Computed values

Sr3ZrTi2O9 (P-3m1), ε_biax = +1.5% in the (11-20) plane by PET-OMAD-S (machine-learned potential) -> cell volume per atom 12.7 Å³/atom
SnGe2Si3N8 (C2) by rSCAN -> cell volume per atom 11.0 Å³/atom
fluorite titanium(IV) oxide by DFT (LDA) -> cell volume per atom 8.8 Å³/atom [experimental value: TiO2 (P42/mnm): volume = 10.41 Å³/atom (diffraction)]
Sn3Ge5C2 (Imm2), +1.5% biaxial strain in the (001) plane by DFT-PBE -> cell volume per atom 22.3 Å³/atom
SrZrZn4Sb4 (P2/m) by MACE-MPA-0 (machine-learned potential) (remark: doubtful: it relaxed to a cell whose proportions differ from the given one's by over 8%) -> cell volume per atom 25.1 Å³/atom
Mg2TiSiO6 (R3), at 6 gigapascals by MACE-MPA-0 (machine-learned potential) -> cell volume per atom 9.5 Å³/atom
Mo6PbS8 (R-3), ε_biax = +3% in the (0001) plane by GFN1-xTB (tight binding) -> cell volume per atom 20.8 Å³/atom [experimental value: unstrained Mo6PbS8 (R-3): volume = 18.63 Å³/atom (diffraction)]
GeSi6 (R3m) by GFN1-xTB (tight binding) -> cell volume per atom 22.3 Å³/atom
Ba2CdB6O12 (R-3) by SevenNet-0 (machine-learned potential) -> cell volume per atom 12.8 Å³/atom
SrSe2 (I4/mcm) by DFT-PBEsol -> cell volume per atom 26.7 Å³/atom
IrCo2 (P-3m1) by MACE-MPA-0 (machine-learned potential) (remark: not the ground state) -> cell volume per atom 12.4 Å³/atom
Co4NiSi10 (Immm), ε_biax = -0.8% in the (001) plane by MACE-MPA-0 (machine-learned potential) -> cell volume per atom 12.9 Å³/atom
Al3N2Sb (P3m1) by DFT (LDA) -> cell volume per atom 14.8 Å³/atom
LuTa3O9 (P21/m) by PET-OMAD-S (machine-learned potential) -> cell volume per atom 12.4 Å³/atom
Al2NP (P3m1) by DFT-PBE -> cell volume per atom 15.3 Å³/atom
BaLaMnO4 (Aem2) by PBE+U -> cell volume per atom 14.8 Å³/atom
ordered In0.75Ga0.25Se (Cm) by PBE+D3(BJ) -> cell volume per atom 28.1 Å³/atom
double perovskite Cs2CuBiCl6, at 2 gigapascals by PBE+D3 -> cell volume per atom 28.2 Å³/atom
Na4FeO3 (Cc), +1% uniaxial deformation along [001] by DFT-PBEsol -> cell volume per atom 14.9 Å³/atom [experimental value: unstrained Na4FeO3 (Cc): volume = 14.99 Å³/atom (diffraction)]
BaAgAs (P63/mmc) by DFT-r2SCAN -> cell volume per atom 27.8 Å³/atom [experimental value: volume = 27.32 Å³/atom (diffraction)]
K6ZnSe4 (P63mc), at 0.5 gigapascals by PET-MAD-S 1.6 (machine-learned potential) -> cell volume per atom 31.5 Å³/atom
MnFeNi6 (P4/mmm), ε_biax = -3% in the (001) plane by PET-OMat-S (machine-learned potential) -> cell volume per atom 10.8 Å³/atom
HgZnSSe (R3m), -2.4% uniaxial strain along [0001] by DFT (LDA) -> cell volume per atom 22.3 Å³/atom
Gd5Re2B2C5 (Cmmm) by PBE+U -> cell volume per atom 15.3 Å³/atom
Hf2PtNiSi4 (Pm) by DFT (LDA) -> cell volume per atom 15.3 Å³/atom
ordered Ga0.5Al0.5P (P-4m2) by DFT-PBE -> cell volume per atom 20.9 Å³/atom
ordered Hf0.6Zr0.4N (C2/m), -1% uniaxial deformation along [100] by PET-MAD-S 1.6 (machine-learned potential) -> cell volume per atom 11.8 Å³/atom
Ga3AlN4 (P-43m) by rSCAN -> cell volume per atom 11.4 Å³/atom
GeHfO4 (Cmmm) by LDA+U -> cell volume per atom 10.8 Å³/atom [experimental value: GeHfO4 (I41/a): volume = 10.34 Å³/atom (diffraction)]
ZnCdSeTe (P3m1) by DFT (LDA) -> cell volume per atom 27.4 Å³/atom
ordered W0.5Mo0.5O3 (P21/m), ε_biax = -0.75% in the (001) plane by rev-vdW-DF2 -> cell volume per atom 12.7 Å³/atom
ordered Sc0.5Al0.5N (Pna21) by PET-OMat-S (machine-learned potential) -> cell volume per atom 12.4 Å³/atom